Computed values

Q: What does MN15 give for KLiNb2S6 (R3) (+3% (10-10) biaxial strain)?
A: The calculated band gap is 3.5 eV.

Q: What does GW (G0W0 from HSE06) give for SiGe5O12 (Cm) (at 1.5 GPa)?
A: The calculated band gap is 7.2 eV.

Task: estimate the TM result for InCu5 (P-3m1).
Answer: calculated band gap 0.0 eV

Task: estimate the HSE06 hybrid DFT result for C10H14O4Pt (P-1) (under biaxial strain of +1% in the (001) plane, other dimensions fixed).
Answer: calculated band gap 3.5 eV

Q: What does vdW-DF-cx give for WMo2S2Te4 (P3m1)?
A: The calculated band gap is 0.0 eV.

Q: What does HSE06 hybrid DFT give for Cs2CuAuC4 (P4/mmm)?
A: The calculated band gap is 2.8 eV.

Task: estimate the GW (G0W0 from PBEsol) result for rutile tin dioxide (P4_2/mnm) (shear strain of +0.75% between the [110] and [001] directions).
Answer: calculated band gap 2.7 eV
When unstrained SnO2 (P42/mnm) is measured, the band gap is 3.47 eV (298 K).

Task: estimate the HSE06+D3 result for zinc thiogallate (P-3m1) (under an applied pressure of 8 GPa).
Answer: calculated band gap 1.8 eV

Task: estimate the DFT (PBEsol) result for La3CuZrS7 (P63) (-2.4% biaxial strain in the (10-10) plane).
Answer: calculated band gap 1.7 eV

Task: estimate the HSE03 result for MgLaYAl (P-43m).
Answer: calculated band gap 0.0 eV

Task: estimate the PBEsol+SOC result for ordered NiSi0.5Ge0.5 (Fm-3m) (under an applied pressure of 12 GPa).
Answer: calculated band gap 0.0 eV

Q: What does BEEF-vdW give for In5GaP4Sb2 (Pmm2) (+0.8% (010) biaxial strain)?
A: The calculated band gap is 0.0 eV.

Task: estimate the HSE12s result for IrNi4 (I4/mmm).
Answer: calculated band gap 0.0 eV

Task: estimate the r²SCAN-L result for Nb4ReMo (Cmmm).
Answer: calculated band gap 0.0 eV

Task: estimate the r²SCAN+SOC result for Hf2Te (C2/m) (+3% (001) biaxial strain).
Answer: calculated band gap 0.0 eV

Task: estimate the revM06 result for In2Si2O7 (Fd-3m) (+2% biaxial strain in the (001) plane, other dimensions held).
Answer: calculated band gap 5.5 eV

Task: estimate the r2SCAN meta-GGA result for ordered Ti0.75Zr0.25C (Cmmm) (lattice fixed to that of Ti3VC4).
Answer: calculated band gap 0.0 eV

Q: What does HSE06 hybrid DFT give for beta-zinc pyrovanadate (C2/m) (shear strain of +5.4% between the [010] and [100] directions)?
A: The calculated band gap is 3.9 eV.

Q: What does DFT-LDA give for TaMo4Se10 (P1) (under an applied pressure of 3 GPa)?
A: The calculated band gap is 0.0 eV.

Task: estimate the DFT (PBEsol) result for Hg4Te2SSe (Cm).
Answer: calculated band gap 0.0 eV

Task: estimate the HSE06 hybrid DFT result for Ni3Pd2CuSn2 (Pm) (lattice fixed to that of Ni3Au2CuSn2).
Answer: calculated band gap 0.0 eV

Q: What does DFT-LDA give for Mn2AlB2 MAB phase (Cmmm) (-2.4% biaxial strain in the (100) plane)?
A: The calculated band gap is 0.0 eV.
In experiments on unstrained Mn2AlB2 (Cmmm), the band gap is 0 eV (metallic, no gap).

Task: estimate the PBE0 result for HfOI2 (R3m).
Answer: calculated band gap 2.5 eV

Task: estimate the r²SCAN+rVV10 result for ScRhGe (P-62m) (+1.6% uniaxial strain along [11-20], other dimensions held).
Answer: calculated band gap 0.0 eV

Q: What does DFT (PBEsol) give for Fe2InO (I4_1/amd) (remark: not the ground state)?
A: The calculated band gap is 0.0 eV.

Task: estimate the HSE06 hybrid DFT result for Cu2HgSnS3Te (Cm) (shear strain of +5.4% between the [001] and [010] directions) (remark: doubtful).
Answer: calculated band gap 0.5 eV

Q: What does HSE06 hybrid DFT give for ordered AlAs0.75Sb0.25 (I-42m)?
A: The calculated band gap is 1.8 eV.

Q: What does HSE06 hybrid DFT give for YRu3B2 (P6/mmm) (lattice fixed to that of URu3B2)?
A: The calculated band gap is 0.0 eV.
When unstrained YRu3B2 (P6/mmm) is measured, the band gap is 0 eV (a metal, no gap).

Q: What does HSE06 hybrid DFT give for BiSbO2Se (Cmmm) (-2.25% biaxial strain in the (001) plane, other dimensions held)?
A: The calculated band gap is 0.4 eV.

Q: What does sX-LDA give for SnC6Si (Amm2) (+2% uniaxial strain along [010], other dimensions held)?
A: The calculated band gap is 0.0 eV.

Q: What does DD-r²SCANH give for phosphorus (R-3m) (under an applied pressure of 4 GPa)?
A: The calculated band gap is 1.7 eV.
Experimentally, P (black phosphorus) at ambient pressure has a band gap of 0.3 eV (multilayer).

Q: What does HSE06 hybrid DFT give for TiSnS2Se2 (C2/m) (-0.8% biaxial strain in the (100) plane)?
A: The calculated band gap is 0.0 eV.